Computed values

Rh2Y2Mg [Immm, no. 71] | LDA | DOS within ~0.2 eV of EF: 0.533 states/eV per atom
InAg6Al [P4/mmm] | r²SCAN+D3(BJ) | DOS within ~0.2 eV of EF: 0.271 states/eV per atom
Pt2SSe2Te [P3m1] | r²SCAN | DOS within ~0.2 eV of EF: 0.236 states/eV per atom
NbPt2Zn3 [P4/mmm] | PBEsol | DOS within ~0.2 eV of EF: 0.323 states/eV per atom | GH: 67.56 GPa | Young's modulus E in the Hill approximation: 180.6 GPa | C11: 284.9 GPa | C12: 121.7 GPa | C13: 163.6 GPa
AuPt3 [P-6m2, no. 187] | WC | DOS within ~0.2 eV of EF: 1.389 states/eV per atom | mean Fermi velocity ⟨vF⟩: 3.469 10⁵ m/s
InTi2N MAX phase | SG4 | DOS within ~0.2 eV of EF: 0.554 states/eV per atom
stannite SnMnCu2S4 [I-42m, no. 121] | BEEF-vdW | DOS within ~0.2 eV of EF: 0.081 states/eV per atom | spin polarization P close to the Fermi level: 45.10 % | maximum local spin moment: 4.209 μ_B [experiment: ordered moment = 4.28 μB (single crystal, for Mn, 2 K, single-crystal neutron diffraction)]
TaCrC [P3m1], +1.5% biaxial strain in the (11-20) plane, other dimensions held | PBEsol | DOS within ~0.2 eV of EF: 0.451 states/eV per atom | mean Fermi velocity ⟨vF⟩: 3.831 10⁵ m/s | total energy per atom referenced to zero strain: 9.965 meV/atom | average in-plane stress (tensile positive): 8.787 GPa
Ba2Sn [I4/mmm] | WC | DOS within ~0.2 eV of EF: 1.014 states/eV per atom | mean Fermi velocity ⟨vF⟩: 3.880 10⁵ m/s
AlZnV4C2 [P-6m2, no. 187] | PBEsol | DOS within ~0.2 eV of EF: 0.564 states/eV per atom | GH: 123.3 GPa | Young's modulus E in the Hill approximation: 300.7 GPa | C11: 356.5 GPa | C12: 80.57 GPa | C13: 107.2 GPa
ZrLu2N3 [P-3m1, no. 164], on the lattice of Y2ZrN3 | r²SCAN+SOC | DOS within ~0.2 eV of EF: 0.176 states/eV per atom
ordered Hf0.5Ti0.5B2 [Pmmm, no. 47] | WC | DOS within ~0.2 eV of EF: 0.121 states/eV per atom
In3Cu2 [P-3m1, no. 164] | LDA | DOS within ~0.2 eV of EF: 0.392 states/eV per atom | C11: 95.19 GPa | C12: 94.54 GPa | C13: 60.59 GPa | C33: 132.4 GPa | C44: 10.86 GPa
Mo2GaC MAX phase [P63/mmc] | SCAN+rVV10 | DOS within ~0.2 eV of EF: 0.511 states/eV per atom | energy relative to the R3m phase: -1.61 meV/atom
NbSi2C3 [I-4m2, no. 119] | SCAN | DOS within ~0.2 eV of EF: 0.444 states/eV per atom
Ru3ZnSi2 [P4/mmm] | r²SCAN-L | DOS within ~0.2 eV of EF: 0.624 states/eV per atom
CuV2S4 [Imm2, no. 44], at 5 GPa | PBEsol | DOS within ~0.2 eV of EF: 0.607 states/eV per atom
Zr3N2 [R-3m, no. 166], -1.2% uniaxial strain along [1-100] | OFR2 | DOS within ~0.2 eV of EF: 0.455 states/eV per atom
Zn6Mo [Fm-3m, no. 225] | HISS | DOS within ~0.2 eV of EF: 0.427 states/eV per atom
YTiZr [P3m1] | PBEsol | DOS within ~0.2 eV of EF: 1.643 states/eV per atom | mean Fermi velocity ⟨vF⟩: 2.488 10⁵ m/s | GH: 23.13 GPa | Young's modulus E in the Hill approximation: 62.56 GPa | C11: 108.8 GPa | C12: 65.08 GPa
SnTaZrS6 [P3m1, no. 156], at 1 GPa | r²SCAN+rVV10 | DOS within ~0.2 eV of EF: 0.274 states/eV per atom
GaBiSe4 [Cmmm] | r²SCAN | DOS within ~0.2 eV of EF: 0.807 states/eV per atom
TiLi2 [P6/mmm] | rSCAN | DOS within ~0.2 eV of EF: 0.823 states/eV per atom | mean Fermi velocity ⟨vF⟩: 3.396 10⁵ m/s
TaAgSe3 [Cmcm, no. 63] | BLYP | DOS within ~0.2 eV of EF: 0.059 states/eV per atom